ordered In0.75Ga0.25P0.25Sb0.75 (Pmm2), (001) biaxial strain, ε∥ = +2.25%, ε⊥ = 0 | MACE-MPA-0 (machine-learned potential) (remark: without LO-TO splitting) | highest zone-center phonon: 259 cm⁻¹
Ho4NiGa12 (Im-3m) | PBE | formation energy: -0.56 eV per atom
Ga3AlPAs3 (Pm) | HSE06@PBE | theoretical band gap: 1.83 eV
hafnium silicate (HfSiO4) (P-3m1), at p = 1 GPa | PBEsol | hole mass (harmonic mean over directions): 1.328 m_e
HfTa2Nb2C5 (Cm), -0.8% biaxial strain in the (001) plane | PBEsol | theoretical band gap: 0.00 eV
LiCu3Al4O8 (C2), -0.5% biaxial strain in the (010) plane | rigid-ion Morse (force field) | energy relative to the unstrained cell: 0.414 meV/atom | mean in-plane stress, positive in tension: -1.372 GPa
C2Si (P3m1) | PBE | lattice constant a: 2.941 Å | lattice constant c: 7.212 Å | density: 3.202 g/cm³ | mean distance to the nearest neighbour: 1.726 Å | shortest distance from Si to its first shell of neighbours: 1.827 Å | longest distance from Si to its first shell of neighbours: 1.891 Å
Na2TeCl3Br3 (R3m) | PBEsol (remark: without LO-TO splitting) | highest zone-center phonon: 259 cm⁻¹
Ti4MoAl3 (Cm) | WC (remark: doubtful: the average over energy may be far from the value at the Fermi level itself, and can even change the other way) | density of states within about 0.2 eV of the Fermi level: 0.808 states/eV per atom
CuZn5O6 (Cm) | PBE (remark: doubtful) | density of states within about 0.4 eV of the Fermi level: 0.266 states/eV per atom | spin polarisation near the Fermi level: -62.94 % | largest spin moment on one atom: 0.568 μB
luzonite AlGa3As4 (P-43m) | LDA | theoretical band gap: 0.78 eV; vs observed: Ga0.75Al0.25As (alloy, F-43m): band gap = 1.81 eV (film, 300 K, direct, reflectivity)
W2TiReS8 (P3m1), -1% uniaxial deformation along [11-20] | PBE+D3(BJ) | magnetic moment: 0.03 μB per atom
ordered Hf0.5Zr0.5O2 (R-3m) | LAK | volume: 11.1 Å³ per atom
ordered W0.5Mo0.5O3 (Cmm2), relaxed from Cmm2 form 1 | PBEsol | volume: 14.0 Å³ per atom
CsAgO (I4/mmm) | PBEsol | volume: 26.3 Å³ per atom; vs observed: volume = 26.96 Å³/atom (diffraction)
CdPbTe2 (P3m1), with the lattice vectors of CdHgTe2 | mBJ | hole mass (harmonic mean over directions): 0.430 m_e
CdGa2HfO6 (P-3m1) | PBE+D3(BJ) | volume: 11.9 Å³ per atom
YSc2InN4 (Pmm2), (001) biaxial strain, ε = +2% | AM05 | electron effective mass: 0.26 electron masses
Cs2BiPb3 (R-3m) | revPBE | lowest optical phonon at the zone centre (negative if imaginary): -61.96 cm⁻¹
lithium calcium germanate (Li2CaGeO4) (I-42m), (001) biaxial strain, ε = -1% | PBEsol | electron effective mass: 0.47 electron masses
Cu3Au-type PtCu3 | PBEsol | bulk modulus: 200 GPa
NaTaOH3 (P-1) | PET-OMat-S (machine-learned potential) | shear modulus (Hill average): 27.94 GPa | Young's modulus (Hill average): 68.37 GPa
CdAl4O7 (C2/c), +2.4% uniaxial strain along [100] | r2SCAN | volume: 12.3 Å³ per atom
CrNiSe2 (P-3m1), uniaxially strained by +1.6% along [1-100], zero transverse strain | HSEsol | magnetic moment: 0.50 μB per atom